Computed values

According to r2SCAN, NiAgCu<sub>2</sub> (space group P4mm) has an enthalpy of formation of 0.14 eV per atom. At the HSEsol level, Sc<sub>6</sub>Ga<sub>2</sub>O (space group Fm-3m) shows a N(E) within ~0.2 eV of E<sub>F</sub> of 0.805 states/eV per atom. In experiments on unstrained AgGaO2 (Pna21), the band gap is 2.2 eV (powder). At the GW (G0W0@PBEsol) level, 3R-silver gallium oxide (under +4.5% shear between [1-100] and [11-20]) shows a theoretical smallest valence-to-conduction band gap at the same k-point of 3.033 eV. When CaSnO3 (R-3) is measured, the volume is 13.29 Å³/atom (diffraction). According to HSE06, calcium stannate (CaSnO<sub>3</sub>) (space group R-3) has a mean atomic volume of 13.3 A^3/atom. According to HSE06, MgCaZn<sub>3</sub>O<sub>5</sub> (space group Imm2) has a theoretical E<sub>g</sub> of 3.10 eV. At the DD-r²SCANH level, LiScTe<sub>2</sub> (space group P3m1) shows a theoretical smallest valence-to-conduction band gap at the same k-point of 2.158 eV. As measured, unstrained CdS (F-43m) has a volume of 24.81 Å³/atom (diffraction). At the PET-OMAD-S (machine-learned potential) level, hawleyite (cadmium sulfide) (uniaxial strain ε = -1% along [110]) shows a mean atomic volume of 24.7 A^3/atom. According to HSE06, HfV<sub>2</sub>C<sub>2</sub>N (space group P3m1) (in the unit cell of HfTi<sub>2</sub>C<sub>2</sub>N) has a theoretical E<sub>g</sub> of 0.00 eV. According to HISS+SOC, BeAg₂PbSe₄ (space group I-4) has a mean atomic volume of 24.9 A^3/atom. At the r2SCAN level, TaNb3Ti2C3 (space group P3m1) shows a theoretical density of 7.966 g/cc, an average nearest-neighbor distance ⟨d<sub>NN</sub>⟩ of 2.167 Å, a cell parameter a of 3.099 Å, a lattice constant c of 14.82 Å and a mean bond length between the Ti site and its 3 nearest neighbours of 2.144 Å. At the LDA level, KLiO (space group P4/nmm) (remark: without LO-TO splitting) shows an ω<sub>max</sub>(Γ) of 562 cm^-1. At the r²SCAN+D3(BJ) level, WMoS<sub>3</sub>Se (space group P3m1) (uniaxial strain ε = +2.4% along [0001]) shows a lowest q = 0 optical phonon frequency ν<sub>opt</sub> (minus sign if imaginary) of 23.97 cm^-1. According to vdW-DF-cx, SrMg<sub>2</sub>Sn<sub>2</sub> (space group I4/mmm) (uniaxial strain ε = +1.2% along [110]) has a mean atomic volume of 28.3 A^3/atom. At the r²SCAN+D3(BJ) level, ZrVAs<sub>2</sub> (space group P6<sub>3</sub>mc) (in the unit cell of ZrTiAs<sub>2</sub>) shows a theoretical E<sub>g</sub> of 0.00 eV. According to rVV10, TiPt2S2Se4 (space group P3m1) (on the lattice of HfPt2S2Se4) has a lowest q = 0 optical phonon frequency ν<sub>opt</sub> (minus sign if imaginary) of 20.47 cm^-1. At the HSE06 level, WPt (space group P4/nmm) shows a theoretical E<sub>g</sub> of 0.00 eV. At the PBEsol level, CsCdAs (space group P4/nmm) shows a Voigt–Reuss–Hill shear modulus of 13.99 GPa, a VRH Young's modulus of 34.32 GPa, an elastic constant C<sub>11</sub> of 56.34 GPa, an elastic constant C<sub>12</sub> of 9.10 GPa, an elastic constant C<sub>13</sub> of 11.45 GPa and an elastic constant C<sub>33</sub> of 24.27 GPa. According to PBEsol, Sc<sub>4</sub>HfCu (space group P4/mmm) (in the unit cell of Sc<sub>4</sub>HfAg) has a ρλ figure of merit for c-axis transport of 19.68 10⁻¹⁶ Ω m². At the r2SCAN level, Fe<sub>2</sub>CoIr<sub>6</sub> (space group P-31m) (+1.5% (0001) biaxial strain) shows a lowest q = 0 optical phonon frequency ν<sub>opt</sub> (minus sign if imaginary) of 80.17 cm^-1. At the B1WC level, InAuI<sub>2</sub> (space group C2/m) (remark: without LO-TO splitting) shows an ω<sub>max</sub>(Γ) of 199 cm^-1. At the LDA level, Ga<sub>2</sub>AsSb (space group Cm) (uniaxial strain ε = -3% along [100]) shows a mean atomic volume of 24.5 A^3/atom. At the r²SCAN+rVV10 level, TaNb (space group Fd-3m) shows a N(E) within ~0.2 eV of E<sub>F</sub> of 1.334 states/eV per atom and a Fermi velocity averaged over the Fermi surface of 5.681 10⁵ m/s. According to r²SCAN+rVV10, Ag<sub>2</sub>Ni<sub>3</sub>Sn<sub>2</sub> (space group R-3m) has a N(E) within ~0.2 eV of E<sub>F</sub> of 0.434 states/eV per atom. At the SevenNet-0 (machine-learned potential) level, CaScCu2Pb2 (space group P-3m1) (+0.5% biaxial strain in the (0001) plane) shows a lowest q = 0 optical phonon frequency ν<sub>opt</sub> (minus sign if imaginary) of 48.65 cm^-1. At the PBEsol level, Sc<sub>3</sub>ZnO (space group P6<sub>3</sub>/m) (remark: doubtful) shows an electron-phonon resistivity at 300 K of 150.8 micro-ohm cm. At the r2SCAN level, InGa<sub>4</sub>N<sub>5</sub> (space group Imm2) shows a CBM effective mass of 0.14 m0. Experiment gives Cd0.5Zn0.5S0.5Se0.5 (wurtzite, P63mc) a band gap of 2.43 eV (film, 300 K, optical transmission). According to GW (G0W0@HSE06), ZnCdSSe (space group Cm) (at 1.5 GPa) has a theoretical E<sub>g</sub> of 2.62 eV. According to PET-OMAD-S (machine-learned potential), LiTiRhGe (space group F-43m) has a Voigt–Reuss–Hill shear modulus of 62.83 GPa, a VRH Young's modulus of 164.7 GPa, an elastic constant C<sub>11</sub> of 184.7 GPa, an elastic constant C<sub>12</sub> of 125.1 GPa, an elastic constant C<sub>44</sub> of 103.0 GPa and a VRH Poisson's ratio of 0.311. At the PET-MAD-S 1.6 (machine-learned potential) level, Cu<sub>4</sub>InSn (space group F-43m) shows a mean atomic volume of 15.0 A^3/atom. At the PBEsol level, ZrTiMo2N2 (space group Pm) shows an incompressibility of 255 GPa. According to PET-MAD-S 1.6 (machine-learned potential), Hf<sub>2</sub>CAs (space group R3m) has an incompressibility of 158 GPa. At the r2SCAN level, Zr2NiPb (space group P21/m) shows a lowest q = 0 optical phonon frequency ν<sub>opt</sub> (minus sign if imaginary) of 52.49 cm^-1.